DFT results

r²SCAN gives La$_{47}$MgNi$_{15}$C (space group Cm) (remark: the magnetic order is undecided) a net magnetization of 0.02 μ_B/atom. r²SCAN gives Sc$_{2}$Zr$_{6}$C$_{7}$ (space group Fm$\bar{3}$m) a net magnetization of 0.00 μ_B/atom. HSE predicts that Li4Ca3AlPN6 (space group P2/m) has a calculated minimum direct energy gap of 3.24 eV. r²SCAN predicts that Zr4GaSi7 (space group Imm2) has a shear modulus μ of 99 GPa and an E of 237 GPa. r²SCAN+rVV10 gives Ag$_{16}$Cd$_{7}$Mn$_{2}$Sn$_{7}$Te$_{24}$S$_{6}$I$_{2}$ (space group Cm) (remark: the magnetic order is undecided) a largest atomic magnetic moment of 4.35 μ_B and a ferromagnetic stabilization energy relative to the lowest competing magnetic order of -1 meV per magnetic atom. r²SCAN+rVV10 predicts that La3Ga2Se7 (space group P3) has an incompressibility of 52 GPa. r²SCAN gives Ca3SiO (space group Pnma) a calculated bandgap energy of 0.33 eV. When it is measured, the band gap is 0.87 eV (powder, diffuse reflectance). r²SCAN+rVV10 predicts that ScOF (space group P42/m) has a theoretical density of 3.59 g/cc, a decomposition energy (negative if stable) of 69 meV per atom and a cohesive energy of 6.71 eV per atom.